| Compound | Symmetry | Case | Theory | Remark | Result | expt. |
|---|---|---|---|---|---|---|
| trigonal GeSi | P3m1, trigonal | P = 4 GPa | LDA | without LO-TO splitting | maximum zone-center phonon frequency (no LO-TO splitting) 515 cm-1 | Si0.5Ge0.5 (diamond-type random alloy, Fd-3m): highest zone-centre phonon 490 cm⁻¹ (film, 300 K, Raman scattering) |
| orthorhombic Cr2Ge6Mo | C222, orthorhombic | - | PBE | - | formation enthalpy 0.04 eV/atom | - |
| tetragonal Al2AsSb | P-4m2, tetragonal | - | PBEsol | - | CBM effective mass 0.13 mₑ | - |
| rhombohedral AuC2KN2 | R-3, rhombohedral | - | PBEsol | - | mean atomic volume 21.8 Å³/atom | volume 22.41 Å³/atom (diffraction) |
| hexagonal CuNi | P-6m2, hexagonal | P = 7.5 GPa | PBE | doubtful | magnetization M 0.05 μ_B/atom | - |
| trigonal CuO4Zn3 | P3m1, trigonal | - | PBE | - | average DOS within approximately ±0.2 eV of the Fermi level 0.422 states/eV per atom; electron spin polarization in an energy window around E_F -38.04 %; maximum local spin moment 0.250 Bohr magnetons | - |
| LaYO3 | P3m1 | on the lattice of LaScO3 | PBE | without LO-TO splitting | maximum zone-center phonon frequency (no LO-TO splitting) 504 cm-1 | - |
| purple plague (Al2Au) | Fm-3m, cubic | P = 8 GPa | MS2 | - | mean atomic volume 17.1 Å³/atom | Al2Au (Fm-3m) at ambient pressure: volume 18.00 Å³/atom (diffraction) |
| orthorhombic CoHf2Ru3Si4 | C222, orthorhombic | at the lattice parameters of Hf2CoNi3Si4 | PBEsol | - | mean nearest-neighbour distance 2.349 Å; average distance from the Ru site to its 4 nearest neighbors 2.282 Å | - |
| orthorhombic O2RuS2Sr2 | Imm2, orthorhombic | (001) biaxial strain, ε = -1% | r2SCAN | - | length of lattice vector a 3.810 Å; lattice parameter b 4.544 Å; c 14.60 Å; D_calc 4.894 g/cm³; mean nearest-neighbour distance 2.307 Å; shortest bond length from S to its first coordination sphere 2.342 Å | - |
| trigonal Mo2S5Se3W2 | P3m1, trigonal | (0001) biaxial strain, ε = -1.5% | PBE+D3(BJ) | - | mean atomic volume 17.8 Å³/atom | - |
| tetragonal BaO6PbRu2 | I-42m, tetragonal | - | MACE-MPA-0 (machine-learned potential) | without LO-TO splitting | maximum zone-center phonon frequency (no LO-TO splitting) 539 cm-1 | - |
| A15 GeV3 | - | -4.5% (001) biaxial strain, out-of-plane dimension fixed | r2SCAN | - | average DOS within approximately ±0.2 eV of the Fermi level 1.093 states/eV per atom; strain-induced change in total energy 83.17 meV/atom; mean in-plane stress σ_∥ (positive = tensile) -25.06 GPa | - |
| orthorhombic As4Fe4KNa | Cmmm, orthorhombic | spin polarization neglected | PBEsol | - | average DOS within approximately ±0.2 eV of the Fermi level 1.067 states/eV per atom | - |
| YYbAl2O6 | P-3m1 | +2.4% shear strain between [1-100] and [0001] | PBEsol | 4f levels left out | harmonic average of the effective mass of holes over crystal directions 1.138 mₑ; strain-induced change in total energy 2.763 meV/atom; tangential stress 3.226 GPa | - |
| tetragonal Ba2O6PbZr | P4/mmm, tetragonal | - | MACE-MPA-0 (machine-learned potential) | - | formation enthalpy -2.61 eV/atom | - |
| monoclinic Co4Fe | C2/m, monoclinic | uniaxial strain ∥ [100]: +1% | PBEsol | - | magnetization M 1.79 μ_B/atom | unstrained Fe0.2Co0.8 (alloy): saturation moment per atom 1.95 μB |
| monoclinic HfO4Sn | P2_1/c, monoclinic | - | PBE | - | mean atomic volume 12.7 Å³/atom | - |
| orthorhombic Al2NbO8Ta | Imm2, orthorhombic | - | PET-OMat-S (machine-learned potential) | - | bulk elastic modulus 206 GPa | - |
| orthorhombic S3Sb4Te3 | Immm, orthorhombic | P = 2 GPa | LDA | - | calculated electronic band gap 0.00 eV | - |
| Hf3Se8Zr | - | 2D sheet, uniaxially strained by +6% along a shortest lattice vector | PBEsol | - | CBM effective mass 0.35 mₑ | - |
| hexagonal Mn3Pt2W3 | P-6m2, hexagonal | +3% (11-20) biaxial strain, out-of-plane dimension fixed | LAK | - | calculated electronic band gap 0.00 eV | - |
| Li2TiO3 | Immm | - | PBE0 | - | calculated electronic band gap 4.34 eV | - |
| Cu3Au-type Ir3Ta | - | - | CHGNet 0.3.0 (machine-learned potential) | - | mean atomic volume 15.1 Å³/atom | volume 14.67 Å³/atom (diffraction) |